{"formula": "Hf2Zn3Al3", "sg": "Pmmm", "xc": "PBEsol", "formation energy from the elements [eV per atom]": -0.38, "observed": "Hf2Zn3Al3 (alloy, Pm-3m): formation enthalpy -360.8 kJ/mol (300 K, direct drop calorimetry)"}
{"formula": "ScO2", "sg": "P42/mnm, tetragonal", "xc": "vdW-DF2", "volume per atom [Å^3/atom]": 13.4}
{"formula": "calcium ferrite-type CaAl2O4", "sg": "Pnma, orthorhombic", "case": "under biaxial strain of +3% in the (001) plane, other dimensions fixed", "xc": "HSE06", "computed electronic band gap [eV]": 6.78}
{"formula": "CuBi", "sg": "Pmma, orthorhombic", "case": "+2% equibiaxial strain in (001)", "xc": "rev-vdW-DF2", "remark": "doubtful", "electronic density of states near the Fermi level (within about 0.2 eV) [states/eV per atom]": 0.375}
{"formula": "Ti15Ru", "sg": "Pm-3m, cubic", "xc": "SG4", "volume per atom [Å^3/atom]": 16.3}
{"formula": "RhPt2AlGa", "sg": "Cmmm, orthorhombic", "case": "+1.2% equibiaxial strain in (100)", "xc": "r2SCAN", "electronic density of states near the Fermi level (within about 0.2 eV) [states/eV per atom]": 0.243, "strain energy [meV atom⁻¹]": 3.792, "mean in-plane stress (negative in compression) [GPa]": 3.485}
{"formula": "CoPtPd2", "sg": "Pmm2, orthorhombic", "xc": "MACE-MPA-0 (machine-learned potential)", "remark": "without LO-TO splitting", "highest phonon wavenumber at q = 0 (without LO–TO splitting) [cm⁻¹]": 198}
{"formula": "CF3I", "sg": "Cmce", "case": "at 1.5 GPa", "xc": "HSE06+D3(BJ)", "me* [m_e]": 5.56}